Computed values

AlN2Sc (space group P-4m2) | PBEsol | cell length a: 3.252 Å | cell length c: 4.644 Å | crystallographic density D_x: 3.378 g cm⁻³ | average nearest-neighbor distance: 1.967 Å | min. Al–1NN distance: 1.933 Å | maximum distance from Al to its first-shell neighbors: 1.933 Å
fluorite-type strontium chloride (space group Fm-3m) | PBEsol | cell length a: 6.914 Å | crystallographic density D_x: 3.185 g cm⁻³ | average nearest-neighbor distance: 2.994 Å [expt.: a = 6.98 Å (C1 (fluorite or antifluorite type)), density 3.052 g/cm³ (cubic, 298 K)]
AlIn2N3 (space group P-3m1) | PBEsol | cell length a: 3.143 Å | cell length c: 7.782 Å | crystallographic density D_x: 7.447 g cm⁻³ | average nearest-neighbor distance: 2.199 Å
CuRuTa2 (space group I4/mmm) | PBEsol | cell length a: 3.973 Å | cell length c: 7.579 Å | crystallographic density D_x: 14.61 g cm⁻³ | average nearest-neighbor distance: 2.745 Å
bcc tungsten | PBEsol | cell length a: 3.156 Å | crystallographic density D_x: 19.42 g cm⁻³ | average nearest-neighbor distance: 2.733 Å | avg. distance from W to its 8 NNs: 2.733 Å [expt.: a = 3.165 Å (bcc, 298 K), density 19.3 g/cm³ (bcc, wire)]
Mg2Ni3P (space group R-3m) | PBEsol | cell length a: 4.921 Å | cell length c: 10.75 Å | crystallographic density D_x: 5.649 g cm⁻³ | average nearest-neighbor distance: 2.406 Å [expt.: a = 4.971, c = 10.961 Å (X-ray diffraction)]
NaInO2 (sodium indate) (space group R-3m), uniaxial strain ∥ [0001]: -2.25% | PBEsol | cell length a: 3.251 Å | cell length c: 16.03 Å | crystallographic density D_x: 5.768 g cm⁻³ | average nearest-neighbor distance: 2.255 Å | min. In–1NN distance: 2.202 Å | maximum distance from In to its first-shell neighbors: 2.202 Å [expt.: unstrained NaInO2 (CsCl2I type, R-3m): a = 3.235, c = 16.35 Å]
zinc-blende ZnSe (space group F-43m) | PBEsol | cell length a: 5.630 Å | crystallographic density D_x: 5.373 g cm⁻³ | average nearest-neighbor distance: 2.438 Å | min. Zn–1NN distance: 2.438 Å | maximum distance from Zn to its first-shell neighbors: 2.438 Å [expt.: a = 5.66 Å (cF8), density 5.26 g/cm³ (cubic)]
rock-salt lead selenide (space group Fm-3m), P = 2 GPa | PBEsol | cell length a: 6.034 Å | crystallographic density D_x: 8.653 g cm⁻³ | average nearest-neighbor distance: 3.017 Å | min. Se–1NN distance: 3.017 Å | maximum distance from Se to its first-shell neighbors: 3.017 Å | ΔV/V_0: -3.394 % [expt.: PbSe (Fm-3m) at ambient pressure: density 8.3 g/cm³; PbSe (cubic, Fm-3m) at ambient pressure: a = 6.124 Å (299 K)]
alpha-boron suboxide, under biaxial strain of -2% in the (0001) plane | PBEsol | cell length a: 5.263 Å | cell length c: 12.32 Å | crystallographic density D_x: 2.725 g cm⁻³ | average nearest-neighbor distance: 1.555 Å | min. O–1NN distance: 1.460 Å | maximum distance from O to its first-shell neighbors: 1.460 Å [expt.: unstrained B6O (R-3m): a = 5.374, c = 12.331 Å (diffraction), density 2.601 g/cm³]
YSc2InN4 (space group Cmmm) | r2SCAN | cell length a: 6.519 Å | b: 9.378 Å | cell length c: 3.300 Å | crystallographic density D_x: 5.755 g cm⁻³ | average nearest-neighbor distance: 2.315 Å
wurtzite zinc telluride, P = 4.5 GPa | PBEsol | cell length a: 4.170 Å | cell length c: 6.884 Å | crystallographic density D_x: 6.181 g cm⁻³ | average nearest-neighbor distance: 2.562 Å | min. Zn–1NN distance: 2.562 Å | maximum distance from Zn to its first-shell neighbors: 2.565 Å [expt.: ZnTe (cubic, F-43m) at ambient pressure: density 5.636 g/cm³ (single crystal, 298 K); ZnTe (wurtzite, P63mc) at ambient pressure: a = 4.31, c = 7.09 Å (298 K)]
tetragonal YC2 (space group I4/mmm) | PBEsol | cell length a: 3.625 Å | cell length c: 6.149 Å | crystallographic density D_x: 4.643 g cm⁻³ | average nearest-neighbor distance: 1.675 Å | min. C–1NN distance: 1.300 Å | maximum distance from C to its first-shell neighbors: 1.300 Å [expt.: a = 3.664, c = 6.169 Å (diffraction), density 4.53 g/cm³ (tetragonal)]
brucite MgH2O2 (space group P-3m1) | r²SCAN+D3(BJ) | cell length a: 3.118 Å | cell length c: 4.575 Å | crystallographic density D_x: 2.515 g cm⁻³ | average nearest-neighbor distance: 1.186 Å [expt.: a = 3.142 Å (brucite type), density 2.36 g/cm³ (hexagonal, 298 K)]
β-cristobalite SiO2 (space group I-42d), +1.5% biaxial strain in the (001) plane | r2SCAN | cell length a: 5.039 Å | cell length c: 7.289 Å | crystallographic density D_x: 2.156 g cm⁻³ | average nearest-neighbor distance: 1.612 Å | min. Si–1NN distance: 1.612 Å | maximum distance from Si to its first-shell neighbors: 1.612 Å [expt.: unstrained SiO2 (hexagonal quartz-like): density 2.65 g/cm³; unstrained SiO2 (β-cristobalite, I-42d): a = 5.07, c = 7.17 Å]
rutile tin dioxide (space group P42/mnm), P = 1.5 GPa | PBEsol | cell length a: 4.760 Å | cell length c: 3.217 Å | crystallographic density D_x: 6.868 g cm⁻³ | average nearest-neighbor distance: 2.062 Å | min. O–1NN distance: 2.062 Å | maximum distance from O to its first-shell neighbors: 2.070 Å [expt.: SnO2 (cassiterite, P42/mnm) at ambient pressure: density 6.992 g/cm³ (X-ray density); SnO2 (tetragonal, P42/mnm) at ambient pressure: a = 4.737, c = 3.185 Å]
BrKO3 (space group R3m), P = 1.5 GPa | r2SCAN | cell length a: 5.892 Å | crystallographic density D_x: 3.492 g cm⁻³ | average nearest-neighbor distance: 1.912 Å | min. K–1NN distance: 2.869 Å | maximum distance from K to its first-shell neighbors: 2.990 Å | ΔV/V_0: -5.381 % [expt.: BrKO3 (R3m) at ambient pressure: a = 6.01, c = 8.162 Å (295 K, powder X-ray diffraction), density 3.25 g/cm³]
NTiW (space group P3m1) | PBEsol | cell length a: 2.979 Å | cell length c: 4.652 Å | crystallographic density D_x: 11.41 g cm⁻³ | average nearest-neighbor distance: 2.073 Å
C3Si2Ti (space group I-4m2) | PBEsol | cell length a: 3.144 Å | cell length c: 13.58 Å | crystallographic density D_x: 3.465 g cm⁻³ | average nearest-neighbor distance: 1.914 Å
wurtzite boron phosphide, P = 6 GPa | PBEsol | cell length a: 3.147 Å | cell length c: 5.223 Å | crystallographic density D_x: 3.097 g cm⁻³ | average nearest-neighbor distance: 1.933 Å | min. B–1NN distance: 1.933 Å | maximum distance from B to its first-shell neighbors: 1.953 Å [expt.: BP (cubic, F-43m) at ambient pressure: density 2.97 g/cm³ (theoretical density)]
CsCl-type RuTi, P = 3 GPa | PBEsol | cell length a: 3.032 Å | crystallographic density D_x: 8.876 g cm⁻³ | average nearest-neighbor distance: 2.626 Å | min. Ti–1NN distance: 2.626 Å | maximum distance from Ti to its first-shell neighbors: 2.626 Å | ΔV/V_0: -1.238 % [expt.: RuTi (Pm-3m) at ambient pressure: a = 3.06 Å]
layered lithium niobite, under biaxial strain of +1.5% in the (0001) plane | PBEsol | cell length a: 2.935 Å | cell length c: 10.34 Å | crystallographic density D_x: 5.679 g cm⁻³ | average nearest-neighbor distance: 2.127 Å | min. Nb–1NN distance: 2.138 Å | maximum distance from Nb to its first-shell neighbors: 2.138 Å [expt.: unstrained LiNbO2 (P63/mmc): a = 2.9, c = 10.46 Å (experimental value quoted from earlier work)]
KLiTe (space group P4/nmm), +2% uniaxial strain along [001] | PBEsol | cell length a: 4.748 Å | cell length c: 7.799 Å | crystallographic density D_x: 3.279 g cm⁻³ | average nearest-neighbor distance: 3.070 Å | min. Li–1NN distance: 2.844 Å | maximum distance from Li to its first-shell neighbors: 2.844 Å [expt.: unstrained KLiTe (P4/nmm): a = 4.839 Å (Guinier X-ray powder diffraction)]
ZnGeN2 (zinc germanium nitride) (space group R-3m), under biaxial strain of -1.2% in the (0001) plane | PBEsol | cell length a: 2.919 Å | cell length c: 15.14 Å | crystallographic density D_x: 7.405 g cm⁻³ | average nearest-neighbor distance: 2.063 Å | min. Ge–1NN distance: 2.017 Å | maximum distance from Ge to its first-shell neighbors: 2.017 Å